Simulation summary

cubic CoNi (space group No. 227) / r2SCAN / lead of the best altermagnetic order over the best other: -200.8 meV per magnetic atom
tetragonal Mg<sub>2</sub>VO<sub>3</sub> (space group No. 139) / r2SCAN+U / energy of formation: -2.73 eV per atom
monoclinic BiGeS<sub>4</sub> (space group No. 15) / r2SCAN+rVV10 / net moment: 0.00 μB per atom
Ba2Sr3O5 (space group R-3m) / r2SCAN / volume: 18.7 Å³ per atom
orthorhombic Sc<sub>2</sub>NbO<sub>5</sub> (space group No. 58) / r2SCAN / net moment: 0.00 μB per atom
VMoS4F (space group P1) / r2SCAN+rVV10 / density: 3.96 g/cm³ / energy above competing phases: 78 meV/atom / cohesive energy: 4.73 eV/atom / states at Fermi level: 0.12 per eV per atom
tetragonal CuAuGa<sub>2</sub>Al<sub>2</sub> (space group No. 99), compare: mixture / PBEsol / volume in PBEsol: 16.95 Å³ per atom / formation energy in PBEsol: -0.245 eV per atom
monoclinic Cr(BF<sub>4</sub>)F<sub>2</sub> (space group No. 12) / r2SCAN+U / density: 3.03 g/cm³ / energy above competing phases: 20 meV/atom
trigonal InNbWN<sub>4</sub> (space group No. 143) / r2SCAN / energy of formation: -0.52 eV per atom
hexagonal LiWN<sub>2</sub> (space group No. 194) / r2SCAN / density of W d states at the Fermi level: 0.95 per eV per W atom
monoclinic Au<sub>2</sub>P<sub>2</sub>S<sub>6</sub> (space group No. 15) / LAK / volume: 29.7 Å³ per atom
orthorhombic MnFeSc<sub>2</sub>O<sub>6</sub> (space group No. 73) / r2SCAN+U / bulk modulus: 171 GPa
monoclinic ruthenium trioxide (space group No. 14) / r2SCAN+rVV10 / energy of formation: -0.82 eV per atom
Mg2AlNbO6 (space group R3) / r2SCAN / bulk modulus: 174 GPa
Mn4Ga3Ge (space group R3) / r2SCAN / shear modulus: 38 GPa / Young's modulus: 98 GPa
monoclinic Sr<sub>2</sub>AlS<sub>3</sub> (space group No. 4) / r2SCAN / net moment: 0.00 μB per atom
K2Se2O7 (space group C2) / r2SCAN / density: 2.80 g/cm³ / energy above competing phases: 43 meV/atom / cohesive energy: 3.59 eV/atom
cubic Mo(N<sub>3</sub>)<sub>3</sub>(1 0 0) surface (space group No. 221) / PBEsol / work function: 5.25 eV
theta-Al2O3 (space group C2/m), no spin / r2SCAN+rVV10 / density: 3.63 g/cm³ / cohesive energy: 6.55 eV/atom [observed: Al2O3 (corundum, R-3c): cohesive energy 731 kcal/mol; Al2O3 (θ, C2/m): density 3600 kg/m³ (approximate value)]
trigonal Mn<sub>2</sub>HfO<sub>6</sub> (space group No. 162) / r2SCAN+U / bulk modulus: 237 GPa
Ba3MoTc2O9 (space group P63/mmc) / r2SCAN / energy of formation: -2.50 eV per atom
Co6PdPt (space group P4/mmm) / r2SCAN / largest atomic moment: 2.11 μB / magnetisation: 1.48 T / size of the spin polarisation at Fermi level: 63 %
tetragonal KBaRuH<sub>6</sub> (space group No. 119), double counting: following, bands: pbesol, kelvin: 600 / PBEsol+DMFT at 600 K, paramagnetic / gap of the paramagnet by DMFT: 1.2 eV / paramagnet's largest lasting local moment along one axis by DMFT: 1.05 μB / largest instantaneous local moment along one axis by DMFT: 1.49 μB
hexagonal scandium phosphide (space group No. 194) / r2SCAN+rVV10 / volume: 19.0 Å³ per atom [observed: ScP (Fm-3m): volume 18.74 Å³/atom (diffraction)]
tetragonal Sr<sub>2</sub>Sb(1 0 0) surface (space group No. 139) / r2SCAN+rVV10 / surface energy: 0.63 J/m²
monoclinic Ni<sub>5</sub>B<sub>3</sub> (space group No. 12) / r2SCAN / density: 7.95 g/cm³ / energy above competing phases: 1 meV/atom / cohesive energy: 5.51 eV/atom / states at Fermi level: 0.41 per eV per atom
orthorhombic barium monoaluminate (space group No. 59) / r2SCAN / energy of formation: -3.19 eV per atom [observed: BaAl2O4 (P63): formation enthalpy -2324 kJ/mol, or -3.441 eV/atom (298 K, Kubaschewski's thermochemical tables)]
PrH3 (space group Fm-3m) / r2SCAN / shear modulus: 29 GPa / Young's modulus: 77 GPa
triclinic Ba<sub>2</sub>NiGe<sub>2</sub>P<sub>5</sub> (space group No. 1) / the learned potential PET-OMATPES, at its own relaxed structure and not DFT's / volume in a learned potential, at its own relaxed structure: 24.44 Å³ per atom / formation energy in a learned potential, at its own relaxed structures: -0.556 eV per atom / energy above rivals in a learned potential, at its own relaxed structures: 189 meV per atom
cubic NaCdBi (space group No. 216) / vdW-DF-cx / density: 6.41 g/cm³ / energy above competing phases: 63 meV/atom / states at Fermi level: 0.02 per eV per atom
monoclinic NaCr<sub>2</sub>Tc<sub>4</sub>O<sub>5</sub>F<sub>13</sub> (space group No. 5) / r2SCAN+U / largest atomic moment: 2.38 μB / magnetisation: 0.00 T
hexagonal Pt<sub>9</sub>Si (space group No. 189) / r2SCAN / volume: 16.0 Å³ per atom